Computed values

r²SCAN gives Mo3CH2 [Immm] a B0 of 282 GPa. r²SCAN gives Ti2VWC4 [I-4m2] a B0 of 299 GPa. r²SCAN+rVV10 predicts that MgGa2Se4 [I-4] has a B0 of 40 GPa. r²SCAN+U predicts that Ba3CrO5 [P4/ncc] has a B0 of 65 GPa. r²SCAN+U predicts that Ag4Ni2(TeO6)(TeO3) [Cm] has a B0 of 60 GPa. r²SCAN predicts that Nb3MoC4 [Pm-3m] has a B0 of 320 GPa. r²SCAN predicts that Li3Cd [Pm-3m] has a B0 of 22 GPa. r²SCAN predicts that Nd2Cd3Zn3Ge3 [P-62m] has a B0 of 79 GPa. r²SCAN gives FePd6 [C2/m] a B0 of 185 GPa. r²SCAN predicts that ScVC2 [P63/mmc] has a B0 of 214 GPa. r²SCAN+rVV10 gives YTc3Si2 [Cmcm] a B0 of 173 GPa. r²SCAN gives HfTiGeO6 [P21/c] a B0 of 217 GPa. r²SCAN gives ReOsAl [I4mm] a B0 of 277 GPa. r²SCAN predicts that Dy2Fe2Te [P63/mmc] has a B0 of 86 GPa. r²SCAN predicts that ordered Ge0.25Si0.75O2 [P3221] has a B0 of 42 GPa. r²SCAN gives Ta2Nb2V7Ge [P3m1] a B0 of 199 GPa. PBEsol predicts that BeW6O12 [R3] has a B0 of 147 GPa. r²SCAN+rVV10 gives TaAsSe [Immm] a B0 of 128 GPa. r²SCAN predicts that ScMn3Co8Si4 [Pm-3m] has a B0 of 220 GPa. r²SCAN predicts that alpha-Ti3O5 has a B0 of 195 GPa. r²SCAN gives Ti2ReC3 [P63/mmc] a B0 of 306 GPa. r²SCAN predicts that Zr2TiIr3BiSb2 [I-4m2] has a B0 of 158 GPa. r²SCAN gives MgSc6SiO12 [R-3] a B0 of 183 GPa. PBEsol predicts that Sc2GaGeO2 [P-4m2] has a B0 of 100 GPa. r²SCAN+rVV10 predicts that MgCdI4 [I-4] has a B0 of 12 GPa. r²SCAN+U predicts that MnAl2O4 spinel has a B0 of 199 GPa. In the lab, it shows a bulk modulus of 200 GPa (single crystal, Brillouin scattering). r²SCAN predicts that TiWB2 [Amm2] has a B0 of 294 GPa. r²SCAN gives Zn6Mn5Ge3N14 [R3] a B0 of 172 GPa. r²SCAN predicts that YZr2Co2NiSb3 [Imm2] has a B0 of 126 GPa. r²SCAN gives CuAlS2 [P-4m2] a B0 of 90 GPa. Measurements on CuAlS2 (chalcopyrite, I-42d) find a bulk modulus of 94 GPa. r²SCAN gives Ba2LaAuO4(O2) [Pc] a B0 of 71 GPa. PBEsol predicts that MgBe3 [Pm-3m] has a B0 of 83 GPa.